First-principles data

In experiments on unstrained FeSe2 (Pnnm), the volume is 16.61 Å³/atom (diffraction).
Q: What does WC give for marcasite-type iron diselenide in Pnnm ((100) plane strained biaxially by +1.2%)?
A: The V/N is 16.2 Å3/atom.

Q: What does PBE+D3(BJ) give for β-H2CdO2?
A: The directionally averaged hole effective mass (harmonic mean) is 1.167 m_e, the Hill-averaged shear modulus G_H is 23.08 GPa, the VRH Young's modulus is 59.60 GPa, the stiffness matrix element C11 is 108.4 GPa and the stiffness matrix element C12 is 52.91 GPa.

Q: What does GGA-PBE give for Tl2Bi2Te3Se in Cm?
A: The formation energy is -0.34 eV atom⁻¹.

Q: What does AM05 give for LuIn3 in Pm-3m?
A: The average DOS within approximately ±0.2 eV of the Fermi level is 0.426 states/eV per atom.

Q: What does GGA-PBEsol give for cadmium metaarsenate in P-31m (remark: without LO-TO splitting)?
A: The top zone-centre optical mode is 720 cm⁻¹.

Q: What does Stillinger-Weber (force field) give for CdZnTe2 in P-4m2?
A: The V/N is 31.1 Å3/atom.

When Al (Fm-3m) at ambient pressure is measured, the volume is 16.41 Å³/atom (diffraction).
Q: What does DFT-LDA give for face-centered cubic aluminium (at a pressure of 12 GPa)?
A: The V/N is 14.1 Å3/atom.

Task: estimate the GGA-PBEsol result for germanium carbide in R-3m ((0001) plane strained biaxially by -1.2%).
Answer: lattice constant a 3.182 Å, c 16.41 Å, D_calc 5.862 g/cm3, mean NN distance 1.768 Å, shortest center-to-vertex distance in the Ge coordination polyhedron 1.977 Å and longest Ge–X distance (X = first-shell neighbor) 1.977 Å